Simulation summary

According to BLYP, γ′-trinickel aluminide has a bulk modulus K of 160 GPa. In the lab, Ni3Al (Pm-3m) shows a bulk modulus of 170 GPa. At the PET-OMat, Reuss's bound at 300 K, on a structure that the potential relaxed and DFT didn't level, LaB6 [Pm-3m] shows a bulk modulus K of 173 GPa. In experiments on it, the bulk modulus is 173 GPa (CaB6 type). According to BLYP, Ni31Si12 [P321] has a bulk modulus K of 163 GPa. According to PBE0, yttrium nickel borocarbide [I4/mmm] has a bulk modulus K of 195 GPa. As measured, YNi2B2C (I4/mmm) has a bulk modulus of 180 GPa (body-centred tetragonal borocarbide, single crystal, resonant ultrasound spectroscopy). According to r2SCAN+D4, Reuss's bound, as under hydrostatic pressure, rhombohedral Sb [R-3m] has a bulk modulus K of 34 GPa. Measurements on it find a bulk modulus of 41.1 GPa (298 K). At the revTPSS level, aluminum nitride shows a bulk modulus K of 201 GPa. As measured, it has a bulk modulus of 210 GPa (wurtzite, derived from measured elastic constants). At the revPBE level, diaspore (aluminum oxyhydroxide) [Pnma] shows a bulk modulus K of 128 GPa. In the lab, AlO(OH) (Pnma) shows a bulk modulus of 145.3 GPa (ultrasonics by Haussühl). According to MS2, cubic SrF2 [Fm-3m] has a bulk modulus K of 75 GPa. Measurements on it find a bulk modulus of 69.1 GPa (isothermal, piston-cylinder compression). According to HSE06+D3, Mn₂Al₃Si₃O₁₄H₃ [P2₁/m] (remark: D3 may have made this false; near a switch in D3) has a bulk modulus K of 151 GPa. At the PET-OMat, Reuss's bound at 300 K, on a structure that the potential relaxed and DFT didn't level, orthorhombic osmium diboride shows a bulk modulus K of 276 GPa. As measured, it has a bulk modulus of 365 GPa. At the r2SCAN+D4 level, In₂Au [Fm3̄m] shows a bulk modulus K of 72 GPa. According to r2SCANh, cesium silver bismuth bromide [Fm3̄m] has a bulk modulus K of 25 GPa. When Cs2AgBiBr6 (Fm-3m) is measured, the bulk modulus is 27.3 GPa. According to HSEsol, K2Cd(CN)4 [Fd-3m] has a bulk modulus K of 16 GPa. According to B3LYP, scheelite-type barium molybdate has a bulk modulus K of 56 GPa. As measured, it has a bulk modulus of 56 GPa (scheelite, high-pressure synchrotron powder X-ray diffraction). At the hybrid DFT (HSE06) level, hcp magnesium shows a bulk modulus K of 38 GPa. Experiment gives Mg (P63/mmc) a bulk modulus of 35.4 GPa (hcp, polycrystal). At the vdW-DF2 level, fluorite-type Ga₂Au shows a bulk modulus K of 30 GPa. At the vdW-DF-cx level, Ti2SnC MAX phase [P63/mmc] shows a bulk modulus K of 147 GPa. As measured, it has a bulk modulus of 152 GPa (211 MAX phase, hexagonal, powder, 300 K, high-pressure synchrotron XRD in DAC). At the BLYP, under hydrostatic pressure level, orthorhombic lanthanum gallate shows a bulk modulus K of 138 GPa. In experiments on it, the bulk modulus is 165 GPa (second-order Birch-Murnaghan fit to published V-P data). According to r2SCANh, trichromium silicide [Pm3̄n] has a bulk modulus K of 101 GPa. According to OFR2, pyrite-type nickel disulfide [Pa3̄] has a bulk modulus K of 101 GPa. Experiment gives it a bulk modulus of 109 GPa (vaesite, isothermal, linear P-V fit to 4 GPa, static compression). According to optB88-vdW, tungsten has a bulk modulus K of 307 GPa. As measured, W (Im-3m) has a bulk modulus of 310 GPa (bcc, 298 K). According to vdW-DF-cx, filled skutterudite Os₄CeP₁₂ has a bulk modulus K of 186 GPa. When it is measured, the bulk modulus is 150 GPa (filled skutterudite, LaFe4P12 type, x-ray diffraction). According to r2SCAN0, Reuss's bound, as under hydrostatic pressure, otavite (cadmium carbonate) has a bulk modulus K of 105 GPa. Measurements on it find a bulk modulus of 97 GPa. According to HSEsol, rutile manganese(II) fluoride [P4₂/mnm] has a bulk modulus K of 99 GPa. In experiments on MnF2 (P42/mnm), the bulk modulus is 89.44 GPa (rutile, 293 K, adiabatic, Hill average of single-crystal constants, pulse ultrasonic). According to B3LYP, InZr₂C MAX phase has a bulk modulus K of 119 GPa. In experiments on it, the bulk modulus is 127 GPa (211 MAX phase, hexagonal, powder, high-pressure XRD in DAC). According to PET-OMat, Reuss's bound at 300 K, on a structure that the potential relaxed and DFT didn't, defect stannite In₂HgTe₄ has a bulk modulus K of 20 GPa. As measured, it has a bulk modulus of 29.9 GPa (defect stannite, single crystal, ultrasonic pulse superposition). According to optB88-vdW, In₂SrAs₂ [P6₃/mmc] has a bulk modulus K of 46 GPa. At the PET-OMAD, Reuss's bound at 300 K, on a structure that the potential relaxed and DFT didn't level, alpha-magnesium bismuthide shows a bulk modulus K of 36 GPa. Experiment gives it a bulk modulus of 37 GPa (trigonal CaAl2Si2-type, 300 K, equation of state fit to powder XRD). At the r2SCAN+rVV10, Reuss's bound at 300 K level, fluorite-type SrCl2 [Fm-3m] shows a bulk modulus K of 37 GPa. Measurements on it find a bulk modulus of 33.5 GPa (fluorite, 300 K, adiabatic, from single-crystal constants, pulse ultrasonic elastic constants). At the rev-vdW-DF2 level, CsCl-type iron monoaluminide shows a bulk modulus K of 183 GPa. As measured, it has a bulk modulus of 152 GPa (B2). At the optB88-vdW level, α-molybdenum disilicide [I4/mmm] shows a bulk modulus K of 194 GPa. When MoSi2 (I4/mmm) is measured, the bulk modulus is 188.7 GPa (tetragonal, 298 K, about 95% dense, 5.966 g/cc). At the vdW-DF-cx level, 413 MAX phase Ti₄AlN₃ shows a bulk modulus K of 210 GPa. In experiments on Ti4AlN3 (P63/mmc), the bulk modulus is 216 GPa (MAX phase).